Calculated properties

Task: estimate the r2SCAN result for Nb5Pt3Si8 (niobium platinum silicide) [Pm, #6].
Answer: volumetric mass density 8.725 g/cm^3, average nearest-neighbor distance ⟨d_NN⟩ 2.487 Å, a-axis length 6.571 Å, b 3.560 Å, c 10.40 Å and interaxial angle β in the conventional cell 94.40 degrees

Task: estimate the SevenNet-0+D3(BJ) (machine-learned potential) result for KCdSb (potassium cadmium antimonide) [P4/nmm, #129] (-0.75% [110] uniaxial strain) (remark: without LO-TO splitting).
Answer: top zone-centre optical mode 131 cm⁻¹

Q: What does PBE give for TaNbSe5 (tantalum niobium selenide) [Pmm2, #25]?
A: The directionally averaged hole effective mass (harmonic mean) is 0.899 m₀.

Task: estimate the LDA result for a two-dimensional crystal of SnSSe.
Answer: ionisation energy 6.28 eV

Task: estimate the rSCAN result for beta-Si3N4 (+3% [0001] uniaxial strain).
Answer: computed minimum direct band gap 4.653 eV
In the lab, unstrained Si3N4 (Fd-3m) shows a band gap of 4.85 eV (powder, soft X-ray emission and absorption).

Q: What does PBEsol give for Pd3Ni3GeSi2 [P-6, #174] (biaxially strained by -3% in the (0001) plane) (remark: doubtful)?
A: The E(ε) − E(0) is 11.94 meV atom⁻¹.

Q: What does PBE0 give for Mo2SeTe3 [P3m1, #156] (-1.6% [0001] uniaxial strain) (remark: doubtful: the step to a band edge, which was taken from another method's bands, may not hold here)?
A: The computed minimum direct band gap is 1.914 eV.

Q: What does optB88-vdW give for β-quartz SiO2 (biaxially strained by +2.4% in the (10-10) plane)?
A: The atomic volume is 14.3 Å^3/atom.
Measurements on unstrained SiO2 (P6222) find a volume of 13.23 Å³/atom (diffraction).

Q: What does PBE give for MnZnO2 [Pmc21]?
A: The magnetization M is 1.25 Bohr magnetons per atom.

Q: What does PBE give for Sr2ZrSnO6 (strontium zirconium tin oxide) [P4/mmm, #123]?
A: The volumetric mass density is 5.614 g/cm^3, the average nearest-neighbor distance ⟨d_NN⟩ is 2.231 Å, the a-axis length is 4.156 Å, the c is 8.242 Å and the min. NN distance for Sn is 2.040 Å.

Q: What does LDA+U give for MnPSe3 [C2/m, #12]?
A: The computed minimum direct band gap is 1.368 eV.
In the lab, MnPSe3 (R-3) shows an optical gap of 2.5 eV.

Task: estimate the PBEsol0 result for MgHgO2 (magnesium mercury oxide) [P3m1, #156].
Answer: computed E_g 1.49 eV

Q: What does PBEsol give for InGaAl2N4 [P-42m]?
A: The directionally averaged hole effective mass (harmonic mean) is 0.482 m₀.

Task: estimate the PET-OMat-S (machine-learned potential) result for TiWCo4 intermetallic [F-43m, #216].
Answer: modulus of rigidity (Hill average) 120.0 GPa, polycrystalline Young's modulus (Hill) 303.3 GPa, elastic constant C11 345.4 GPa, elastic constant C12 147.7 GPa, elastic constant C44 136.7 GPa and Voigt-Reuss-Hill Poisson ratio ν_VRH 0.263

Q: What does PBE give for NiVAs2 (nickel vanadium arsenide) [Pmn2_1, #31]?
A: The DOS within ~0.2 eV of E_F is 0.513 states/eV per atom, the spin polarisation near the Fermi level is -50.83 % and the maximum spin magnetic moment on a single atom is 1.003 μB.

Task: estimate the r2SCAN result for InI [P63/mmc].
Answer: volumetric mass density 3.777 g/cm^3, average nearest-neighbor distance ⟨d_NN⟩ 3.429 Å, a-axis length 5.939 Å, c 6.959 Å and min. NN distance for In 3.429 Å
Experimentally, InI (orthorhombic, Cmcm) has a density of 5.31 g/cm³ (298 K).

Q: What does LDA give for SnCdSeTe [P4/mmm, #123]?
A: The DOS within ~0.2 eV of E_F is 0.226 states/eV per atom, the mean carrier speed at the Fermi energy is 7.106 10⁵ m/s, the modulus of rigidity (Hill average) is 27.93 GPa, the polycrystalline Young's modulus (Hill) is 72.54 GPa, the elastic constant C11 is 102.7 GPa and the elastic constant C12 is 55.91 GPa.

Q: What does RPBE give for bcc Li?
A: The elastic constant C44 is 10.76 GPa and the Voigt-Reuss-Hill Poisson ratio ν_VRH is 0.354.
Experiment gives Li (Im-3m) a C44 of 8.8 GPa (bcc, 298 K) and a Poisson's ratio of 0.359 (bcc).

Q: What does revTPSS give for Co9Pt2Pd [P4/mmm]?
A: The computed E_g is 0.00 eV.

Q: What does PBEsol give for a two-dimensional crystal of BiSbSe3?
A: The electron band mass is 0.11 m₀.

Q: What does rev-vdW-DF2 give for WMoTe4 (tungsten molybdenum telluride) [P-6m2, #187] (biaxially strained by +4.5% in the (0001) plane) (remark: doubtful)?
A: The E(ε) − E(0) is 44.37 meV atom⁻¹.

Task: estimate the LDA result for HfZrO4 (hafnium zirconium oxide) [Pmmn, #59] (-0.5% [100] uniaxial strain).
Answer: atomic volume 10.7 Å^3/atom

Q: What does PBEsol give for cuprite (Cu2O) (biaxially strained by +1.2% in the (001) plane)?
A: The lowest optical phonon frequency at Γ (imaginary shown as negative) is 63.49 cm⁻¹.

Q: What does r2SCAN give for K3TaNb2O9 [Amm2] (+1.5% biaxial strain in the (100) plane)?
A: The computed minimum direct band gap is 3.057 eV.

Task: estimate the r2SCAN result for tetragonal ZrO2.
Answer: elastic constant C44 27.55 GPa and Voigt-Reuss-Hill Poisson ratio ν_VRH 0.332
Experiment gives it a Poisson's ratio of 0.31 (298 K, partially stabilised with 3 mol% Y2O3).

Q: What does PET-OMat-S (machine-learned potential) give for Sc3Al2N5 (scandium aluminum nitride) [R-3m, #166] (+0.75% [11-20] uniaxial strain)?
A: The E(ε) − E(0) is 0.629 meV atom⁻¹ and the σ_uniaxial (tensile > 0) is 2.551 GPa.

Task: estimate the PBE+U result for Rb2Mn3SnO9 (rubidium manganese tin oxide) [P6_3/m, #176].
Answer: ΔH_f -1.77 eV/atom

Task: estimate the rev-vdW-DF2 result for Sn2AsF [Pmn2_1, #31] (at 1.5 gigapascals).
Answer: distance from arsenic to the furthest atom in its first coordination sphere 2.772 Å and volume change -5.071 %

Q: What does HSE06 give for KMgF3 [Pm-3m] (on the lattice of KMnF3)?
A: The computed E_g is 8.24 eV.

Task: estimate the r2SCAN result for Sr3Ru2O5Br2 [I4/mmm, #139].
Answer: DOS within ~0.4 eV of E_F 0.561 states/eV per atom

Task: estimate the SCAN result for Pd5TlAs [P4/mmm] (+1% uniaxial strain along [100]).
Answer: DOS within ~0.2 eV of E_F 0.154 states/eV per atom

Task: estimate the PBEsol result for In4Te3S [Cmmm, #65] (remark: doubtful: the gap is so narrow that the bands may be crossed or inverted).
Answer: computed minimum direct band gap 0.052 eV